{"compound": "NbVN2", "space_group": "Fdd2", "method": "r2SCAN", "theoretical density [g cm⁻³]": 7.305, "nearest-neighbor distance averaged over all atoms [Å]": 2.108, "a-axis length [Å]": 5.703, "unit-cell parameter b [Å]": 11.06, "unit-cell edge length c [Å]": 9.907}
{"compound": "NiSbSn", "space_group": "R-3m, rhombohedral", "system": "-1% biaxial strain parallel to (0001)", "method": "r2SCAN", "mean atomic volume [Å3/atom]": 20.8}
{"compound": "Pd₃Sn", "space_group": "Fm-3m, cubic", "experiment": "Pd3Sn (Pm-3m): volume = 15.61 Å³/atom (diffraction)", "method": "LDA", "mean atomic volume [Å3/atom]": 15.4}
{"compound": "PbZn₂O₃", "space_group": "Immm, orthorhombic", "method": "HLE16", "directionally averaged hole effective mass (harmonic mean) [m₀]": 0.906}
{"compound": "TiV₅C₄", "space_group": "P4/m, tetragonal", "method": "LDA", "DOS near E_F (about ±0.2 eV) [states/eV per atom]": 0.542}
{"compound": "Sc₄Ir₃", "space_group": "R-3m, rhombohedral", "method": "r2SCAN", "DOS near E_F (about ±0.2 eV) [states/eV per atom]": 0.580, "Voigt–Reuss–Hill shear modulus [GPa]": 52.90, "Young's modulus (Voigt–Reuss–Hill average) [GPa]": 140.6, "c11 [GPa]": 208.5, "c12 [GPa]": 102.8, "c13 [GPa]": 107.1}
{"compound": "TaRhCoZn", "space_group": "I-4m2, tetragonal", "method": "rSCAN", "DOS near E_F (about ±0.2 eV) [states/eV per atom]": 0.343, "mean magnitude of the group velocity on the Fermi surface [10⁵ m/s]": 5.448}
{"compound": "Ag₃AsSe₃", "space_group": "R3c, rhombohedral", "system": "-0.75% biaxial strain parallel to (0001)", "method": "PBEsol", "calculated bandgap [eV]": 0.38}
{"compound": "wolframite-type ScTaO4", "space_group": "P2/c", "system": "+2.4% uniaxial strain along [010]", "method": "SCAN", "calculated smallest direct gap [eV]": 4.560}
{"compound": "Sn₃S₃Se₂Te", "space_group": "P3m1, trigonal", "system": "+1.6% biaxial strain parallel to (0001)", "method": "PBEsol+D3(BJ)", "remark": "doubtful: the average over energy may be far from the value at the Fermi level itself, and can even change the other way", "DOS near E_F (about ±0.2 eV) [states/eV per atom]": 0.150}
{"compound": "cubic RbNiF3", "space_group": "Pm-3m", "method": "SevenNet-0 (machine-learned potential)", "K_0 [GPa]": 71}
{"compound": "KPtH₃", "space_group": "P6₃/mmc, hexagonal", "method": "r2SCAN", "mean atomic volume [Å3/atom]": 14.8}
{"compound": "CaPtSn", "space_group": "P2₁3, cubic", "method": "LDA", "calculated bandgap [eV]": 0.00}
{"compound": "Al5As4Sb", "space_group": "I-4", "method": "vdW-DF2", "polycrystalline transverse sound velocity [km s⁻¹]": 3.212, "Debye temperature derived from elastic moduli [K]": 356.4}
{"compound": "ordered Mg₀.₅Cd₀.₅Cl", "space_group": "C2/m, monoclinic", "method": "rVV10", "mean atomic volume [Å3/atom]": 26.3}
{"compound": "CsDyO₂", "space_group": "R-3m, rhombohedral", "system": "lattice parameters set to RbDyO₂ values", "method": "PBEsol", "mean magnitude of the group velocity on the Fermi surface [10⁵ m/s]": 0.475, "degree of spin polarisation around E_F [%]": -99.95, "maximum site-projected spin moment [Bohr magnetons]": 4.806}